First-principles data

N12 run on La-Pd-In compound LaPd₈In₂ [P1̄], (010) slab, 18.5 Å thick layer finished: electronic density of states near the Fermi level (within about 0.2 eV) = 0.410 states/eV per atom
PBEsol run on trilithium tantalate (Li₃TaO₄) [C2/m] finished: average volume per atom = 9.3 Å³/atom; vs observed: Li3TaO4 (C2/c): volume = 9.39 Å³/atom (diffraction)
PBEsol run on gold copper silicide (AuCuSi) [F4̄3m], neutral Au vacancy defect (VAu), 24-site supercell, all Δμ = 0 relative to the elemental phases (remark: doubtful: the cell's symmetry or starting geometry may have kept it from a lower structure) finished: ΔEf = 1.39 eV
r2SCAN run on ordered Ta₀.₁₂₅Nb₀.₈₇₅As₀.₃₇₅P₀.₆₂₅ [C2], neutral P vacancy defect (VP) (site 3 of 3), 32-site supercell, all Δμ = 0 relative to the elemental phases finished: ΔEf = 4.69 eV
r²SCAN+SOC run on NbAu4 [I4/mmm], (001) surface, 10.2 Å film finished: electronic density of states near the Fermi level (within about 0.2 eV) = 0.455 states/eV per atom
PBEsol run on Fe-Pd-Ni compound Fe₂Pd₃Ni, slab model of the (100) surface, ~12 Å thick ({112} of the parent tetragonal lattice), outermost Fe replaced by Co finished: mean nearest-neighbor separation = 2.520 Å, vertical height h between the lowest and highest atoms = 10.40 Å, separation between a replacement atom and the closest atom in the rest of the thin film = 2.447 Å
r2SCAN run on lithium copper oxide (Li₁₄Cu₂O₉) [P3̄] finished: DOS spin polarization near EF = -91.70 %, maximum atom-resolved spin moment = 0.600 μ_B
AM05 run on Ti-Co-Ga compound Ti₂CoGa [P4/mmm], (110) slab, 7.8 Å thick layer finished: electron work function = 3.75 eV